DFT results

We ran SevenNet-l3i5 (machine-learned potential) on tetragonal ordered Sc₀.₅Ga₀.₅N [P4/mmm, no. 123] and found that its cell volume per atom is 10.8 A^3/atom. We ran PBE+D3(BJ) on rhombohedral ZnGeO₃ [R3m, no. 160] and found that its cell volume per atom is 11.9 A^3/atom. When monoclinic Al₂In₃ScN₆ [Cm, no. 8] is calculated with DFT-PBEsol, the cell volume per atom is 13.5 A^3/atom. We ran EAM (force field) on monoclinic Cu₂Co [C2/m, no. 12] and found that its cell volume per atom is 11.6 A^3/atom. We ran rev-vdW-DF2 on hexagonal BAs [P6₃/mmc, no. 194] and found that its cell volume per atom is 18.3 A^3/atom. In the lab, BAs (F-43m) shows a volume of 13.63 Å³/atom (diffraction). We ran DFT-PBEsol on MgHg [R-3m] and found that its cell volume per atom is 21.5 A^3/atom. In experiments on MgHg (Pm-3m), the volume is 20.35 Å³/atom (diffraction). We ran PET-OMat-S (machine-learned potential) on tetragonal Sn₂HF [P4̄m2, no. 115] (P = 6 GPa) (remark: doubtful: it relaxed to a cell whose proportions differ from the given one's by over 8%) and found that its cell volume per atom is 16.8 A^3/atom. When orthorhombic NbBiBa₂O₆ [Amm2, no. 38] is calculated with r²SCAN+rVV10, the cell volume per atom is 16.6 A^3/atom. We ran DFT-PBEsol on orthorhombic Ta₃CN₂ [Amm2, no. 38] (+1.5% (010) biaxial strain) and found that its cell volume per atom is 11.7 A^3/atom. When rhombohedral Al₂ScYN₄ [R3̄m, no. 166] is calculated with DFT (LDA), the cell volume per atom is 10.2 A^3/atom. We ran DFT-PBE on Zr3Ge3N8 [Imm2] (+2% uniaxial strain along [001]) and found that its cell volume per atom is 12.6 A^3/atom. We ran rev-vdW-DF2 on TiSnS2Se2 [P3m1] and found that its cell volume per atom is 22.6 A^3/atom. We ran r²SCAN+D3(BJ) on tetragonal BiOBr [P4/nmm, no. 129] and found that its cell volume per atom is 20.9 A^3/atom. As measured, it has a volume of 20.64 Å³/atom (diffraction). When trigonal TaTiTe₄ [P3̄m1, no. 164] is calculated with rev-vdW-DF2, the cell volume per atom is 26.6 A^3/atom. When Cu is calculated with MS2, the cell volume per atom is 11.1 A^3/atom. In experiments on Cu (Fm-3m), the volume is 11.81 Å³/atom (diffraction). We ran PBE+D3(BJ) on monoclinic ordered MoS₁.₇₅Se₀.₂₅ [Cm, no. 8] (uniaxial strain ∥ [010]: +0.5%) and found that its cell volume per atom is 17.6 A^3/atom. When In2NP [P3m1] (+0.8% uniaxial strain along [1-100]) is calculated with MACE-MPA-0 (machine-learned potential), the cell volume per atom is 20.7 A^3/atom. We ran DFT (LDA) on rhombohedral FeInO₃ [R3c, no. 161] (in the ferromagnetic phase) and found that its cell volume per atom is 9.8 A^3/atom. In the lab, FeInO3 (P63/mmc) shows a volume of 11.67 Å³/atom (296 K, diffraction). When rhombohedral GaIn₆SbAs₆ [R3m, no. 160] is calculated with DFT-PBEsol, the cell volume per atom is 28.3 A^3/atom. When hexagonal SnNbS₂ [P6₃/mmc, no. 194] (P = 6 GPa) is calculated with DFT (r2SCAN), the cell volume per atom is 19.7 A^3/atom. Measurements on SnNbS2 (P63/mmc) at ambient pressure find a volume of 20.78 Å³/atom (diffraction). We ran DFT-PBEsol on tetragonal Ni₃Co₃FeMn [P4̄m2, no. 115] (-1% (001) biaxial strain) and found that its cell volume per atom is 10.5 A^3/atom. We ran DFT (LDA) on monoclinic ordered Mg₀.₂₅Cd₀.₅Zn₀.₂₅S [Pm, no. 6] (-1.2% (001) biaxial strain) and found that its cell volume per atom is 21.8 A^3/atom. We ran DFT (r2SCAN) on orthorhombic MoTa [Cmmm, no. 65] and found that its cell volume per atom is 16.7 A^3/atom. We ran optB88-vdW on tetragonal ordered Mg₀.₅Cd₀.₅S [I4̄2d, no. 122] and found that its cell volume per atom is 24.8 A^3/atom.